DFT results

DFT (PBEsol) predicts that IrCoAl₄ (space group Cmmm) (+1.5% [100] uniaxial strain) has a longest distance from Ir to its first shell of neighbours of 2.749 Å and a mean transverse strain of -0.367 %.

DFT (PBE) gives Sm₂NiB₂C₂ (space group Ibam) a formation energy of -0.30 eV per atom.

r2SCAN meta-GGA gives L12 Fe₃Ga a density of states within about 0.2 eV of the Fermi level of 0.400 states/eV per atom, a mean Fermi velocity of 3.588 10⁵ m/s, a spin polarisation near the Fermi level of -42.68 % and a largest spin moment on one atom of 2.553 μB. In the lab, Fe3Ga (Fm-3m) shows an ordered moment of 1.7 μB (for Fe).

rSCAN predicts that Mg4SnGeSi2O12 (space group P1) has a calculated band gap of 3.51 eV.

DFT (PBE) predicts that cubic perovskite CsCdCl₃ has a volume of 30.2 Å³ per atom. When CsCdCl3 (Pm-3m) is measured, the volume is 28.12 Å³/atom (diffraction).

MEAM (force field) predicts that CoPd (space group R-3m) (external pressure of 6 GPa) has a volume of 12.9 Å³ per atom.

DFT (PBEsol) gives MnN₂O₆ (space group Pa-3) (remark: doubtful) a mean electron effective mass of 2.10 electron masses.

PET-OMAD-S (machine-learned potential) gives InAl₂N₃ (space group P3m1) a formation energy of -0.89 eV per atom.

r2SCAN meta-GGA predicts that Ga₂Al₂PSb₃ (space group Pm) has a volume of 26.9 Å³ per atom.

rSCAN gives TiC (space group P3m1) a density of states within about 0.2 eV of the Fermi level of 0.480 states/eV per atom.

MACE-MPA-0 (machine-learned potential) gives WNb₃C₂N₂ (space group Pm) a formation energy of -0.50 eV per atom.

r2SCAN meta-GGA predicts that Si₃GeC₂ (space group Cc) (biaxially strained by -2.4% in the (001) plane) has a lattice constant a of 5.670 Å, a lattice constant b of 9.843 Å, a lattice constant c of 5.753 Å, a density of 3.939 g/cm³, a mean distance to the nearest neighbour of 1.950 Å and a shortest distance from Si to its first shell of neighbours of 1.876 Å.